DFT results

rev-vdW-DF2 gives HfPtS4 (P2/m, #10) ((100)-plane biaxial strain: -2.4%) a volume per atom of 19.8 Å³ per atom. PBE+D3(BJ) gives GaS (P63mc, #186) a crystallographic density Dx of 3.928 g/cm³, a mean nearest-neighbour distance of 2.341 angstrom, an a-axis lattice constant of 3.591 angstrom, a length of lattice vector c of 30.82 angstrom and a mean distance between the sulfur site and the 3 closest atoms of 2.341 angstrom. In experiments on GaS (P63/mmc), the density is 3.86 g/cm³ (298 K). PBEsol predicts that wurtzite CuH ((10-10)-plane biaxial strain: -2%) has a volume per atom of 7.7 Å³ per atom. In the lab, unstrained CuH (P63mc) shows a volume of 8.36 Å³/atom (diffraction). PBEsol gives akimotoite (MgSiO3) a volume per atom of 8.8 Å³ per atom. Experiment gives it a volume of 8.75 Å³/atom (diffraction). SCAN gives CaF2-type NiSi2 ((001) in-plane biaxial strain of +3%, no out-of-plane cell relaxation) a calculated band gap of 0.00 eV. rev-vdW-DF2 gives PbSn3O4 (Cm, #8) a volume per atom of 18.2 Å³ per atom. Stillinger-Weber (force field) predicts that Hg3STe2 (P3m1, #156) has a lowest zone-centre optic mode frequency (negative when imaginary) of 32.85 cm⁻¹. HSEsol predicts that a two-dimensional crystal of AlOCl has an E_vac − E_VBM of 8.93 eV. PBE predicts that Ge2Si3C5 (Cm) has a calculated band gap of 1.46 eV. PW91 gives Ti2CSn MAX phase (P63/mmc, #194) a calculated band gap of 0.00 eV. PBE0@PBE gives GeSi2O6 (C222, #21) (under 12 GPa) a calculated band gap of 7.53 eV. MACE-MPA-0 (machine-learned potential) gives Y2TaNbO8 (C2) (+1.5% biaxial strain in the (010) plane) a volume per atom of 13.0 Å³ per atom. PBEsol gives SrTl (Pm-3m, #221) (fixed SrHg cell) a density of states within about 0.2 eV of the Fermi energy of 0.536 states/eV per atom and an average vF of 7.850 10⁵ m/s. r2SCAN gives Hf4Nb2CN5 (P-3m1) a ΔHf of -1.58 eV atom⁻¹. LDA predicts that CoS (P63/mmc, #194) (under 2 GPa) has a volume per atom of 11.5 Å³ per atom. As measured, CoS (P63/mmc) at ambient pressure has a volume of 12.66 Å³/atom (diffraction). PET-MAD-S 1.6 (machine-learned potential) gives ZrSiC2 (P3m1) (remark: without LO-TO splitting) a top zone-centre optical mode of 847 cm⁻¹. PBE+D3(BJ) gives Ru2Br3I3 (Amm2, #38) ((100)-plane biaxial strain: +1.6%) an a-axis lattice constant of 5.953 angstrom, a lattice parameter b of 11.69 angstrom, a length of lattice vector c of 6.790 angstrom, a crystallographic density Dx of 5.784 g/cm³, a mean nearest-neighbour distance of 2.585 angstrom and a min. Br–1NN distance of 2.537 angstrom. r2SCAN+rVV10 predicts that InGaN2 (P-6m2, #187) has a calculated minimum vertical band gap of 0.553 eV. In experiments on In0.5Ga0.5N (alloy, wurtzite, P63mc), the band gap is 1.75 eV (film, 295 K, optical absorption). PBE gives Mg3Fe2Ga7 (C2/c, #15) a ΔHf of -0.18 eV atom⁻¹. PBEsol predicts that Ti3Co3Ge2Si (P-6, #174) (under 4 GPa) has an a-axis lattice constant of 5.988 angstrom, a length of lattice vector c of 3.703 angstrom, a crystallographic density Dx of 7.131 g/cm³, a mean nearest-neighbour distance of 2.381 angstrom, a min. Ge–1NN distance of 2.344 angstrom and a maximum first-shell Ge–neighbour separation r_max of 2.612 angstrom. MACE-MPA-0 (machine-learned potential) gives TaNbAsP (Imm2) (-1% biaxial strain in the (001) plane) a volume per atom of 16.3 Å³ per atom. PBE predicts that Na2ZnO2 (Ibam, #72) (remark: without LO-TO splitting) has a top zone-centre optical mode of 486 cm⁻¹. PBE predicts that Nb3CN2 (P-3m1, #164) ((0001) in-plane biaxial strain of +2.4%, no out-of-plane cell relaxation) has a density of states within about 0.2 eV of the Fermi energy of 0.494 states/eV per atom. PET-OMat-S (machine-learned potential) gives FePdCo2 (P4/mmm, #123) a volume per atom of 12.3 Å³ per atom. PET-OMat-S (machine-learned potential) predicts that SnGePb3 (R3m) has a volume per atom of 38.1 Å³ per atom. PBE gives In5Te3S2 (I4/mmm, #139) a density of states within about 0.2 eV of the Fermi energy of 0.397 states/eV per atom. PBEsol gives Fe4RhCo3 (P4/mmm, #123) a calculated band gap of 0.00 eV. r2SCAN+D3(BJ) predicts that tetragonal SiS2 has a volume per atom of 21.5 Å³ per atom. As measured, it has a volume of 21.34 Å³/atom (diffraction). r2SCAN gives ScCrO3 (Pnma) a net magnetic moment μ of 0.60 μB/atom. PBEsol predicts that LaAuSb2 (P4/nmm, #129) has a density of states within about 0.2 eV of the Fermi energy of 0.304 states/eV per atom. PET-OMat-S+D3(BJ) (machine-learned potential) gives MgZnSe2 (R-3m, #166) a lowest zone-centre optic mode frequency (negative when imaginary) of 62.79 cm⁻¹. PBE gives HCdOCl (P63mc, #186) (under uniaxial strain of +2.4% in the [11-20] direction) a volume per atom of 16.2 Å³ per atom. Measurements on unstrained HCdOCl (P63mc) find a volume of 14.87 Å³/atom (diffraction).